Simulation summary

Compound & Space group & System & Theory & Remark & Result & measured \\
\hline
Si3C2Ge & I-4m2 & (100) surface plane, 8.1 Å film & PBE & - & vacuum work function 4.58 eV & - \\
Sb4Se3STe2 & Pm & - & PBE+D3(BJ) & - & formation enthalpy -0.25 eV per atom & - \\
In3GaP2Sb2 & Fmm2 & - & PBEsol & - & atomic volume 28.3 A^3/atom & - \\
β-NaFeO2-type LISe & - & - & PBE0@PBE & - & theoretical VBM–CBM gap 3.12 eV & band gap 2.83 eV (300 K, UV-vis-NIR transmission) \\
Ga5PAs2Sb2 & R3m & - & SevenNet-0 (machine-learned potential) & - & formation enthalpy -0.25 eV per atom & - \\
PbCdI4 & R-3m & neutral I vacancy defect (next to 3 Cd), 24-atom cell & r²SCAN & doubtful: the moment doesn't fit the electron count, so bands are partly filled on this k-mesh & total spin magnetic moment of the cell 0.778 μ_B; largest single-site spin moment (m_max) 0.068 μ_B & - \\
GeSi3O8 & P2/m & Al atom occupying a Ge lattice site, 1 in 4 & PBE & - & energy of substitution -2.57 eV & - \\
TiNb2Mo2N5 & P3m1 & V substituting for Mo (site 1 of 2), 25% V & r²SCAN & - & D(E) averaged from about 0.4 eV below to about 0.4 eV above E_F 0.311 states/eV per atom & - \\
NiNbO4 & P2/c & - & HSE06 & - & largest single-site spin moment (m_max) 0.910 μ_B & - \\
Sb2S3 (antimony(III) sulfide) & Pnma & - & PBE & - & theoretical minimum direct energy gap 1.216 eV & smallest direct gap 1.72 eV (single crystal, optical absorption) \\
SnSiO4 & P-421m & neutral Sn-on-Si antisite, 24-atom cell, from the pure elements & r²SCAN & - & E_form 3.50 eV & - \\
Pt2Ru3 & I4/mmm & Pd atom occupying a Pt lattice site, under -0.8% of biaxial strain in the (001) plane, 25% Pd & PBE & - & a-axis lattice constant 2.698 Å; lattice parameter c 19.70 Å; average nearest-neighbor distance at the 12-coordinate dopant site 2.771 Å; relative change in mean atomic volume -0.273 % & - \\
Cs3AlO3 & P21/c & - & PBEsol & - & a-axis lattice constant 7.799 Å; length of lattice vector b 12.83 Å; lattice parameter c 7.087 Å; lattice angle β of the conventional cell 114.0 deg & - \\
InBNSb & P3m1 & Be atom occupying a B lattice site, 1 in 9 & PBEsol & - & a-axis lattice constant 3.602 Å; lattice parameter c 6.139 Å; ⟨d_NN⟩ at the dopant site 1.627 Å; relative change in mean atomic volume 0.609 % & - \\
Li2AuNiO4 & I-4m2 & (100) surface plane, 6.5 Å film & PW91 & - & D(E) averaged from about 0.2 eV below to about 0.2 eV above E_F 0.353 states/eV per atom & - \\
Ca3MgSe4 & Pm-3m & - & LDA & - & K_0 57 GPa & - \\
AuSn2 & I4/mmm & - & PBEsol & - & a-axis lattice constant 3.263 Å; lattice parameter c 12.91 Å; ρ 10.49 g/cc; ⟨d_NN⟩ 2.982 Å; smallest interatomic separation 2.982 Å & AuSn2 (Pbca): density 10.168 g/cm³ (296.9 K, specific gravity of alloy at this composition) \\
Mn2AlSb & P21 & - & SevenNet-0 (machine-learned potential) & - & minimum optical phonon frequency ω_min at the Γ point (imaginary modes negative) 78.75 cm-1 & - \\
Ti2Sn & P63/mmc & In substituting for Sn, 25% In & revPBE & - & D(E) averaged from about 0.4 eV below to about 0.4 eV above E_F 1.012 states/eV per atom & - \\
orthorhombic chromium monoboride & - & (001) surface plane, 8.7 Å film & WC & doubtful: it includes the strain energy of another functional's geometry & γ_surf 4.38 J/m2 & - \\
BiSb3Se6 & Cm & - & MACE-MPA-0+D3(BJ) (machine-learned potential) & - & atomic volume 26.7 A^3/atom & - \\
HfC & P63mc & N substituting for C (site 2 of 2), 1 in 16 & PBE0 & - & theoretical energy gap between occupied and unoccupied states 0.000 eV & - \\
PtNiGeSi & Pmn21 & (100) surface, 10.7 Å film & PBEsol & - & γ_surf 1.71 J/m2 & - \\
α-Sn & Fd-3m & - & PBE & - & D(E) averaged from about 0.4 eV below to about 0.4 eV above E_F 0.080 states/eV per atom; maximum phonon frequency at Γ (simulation cell) 174.9 cm-1 & - \\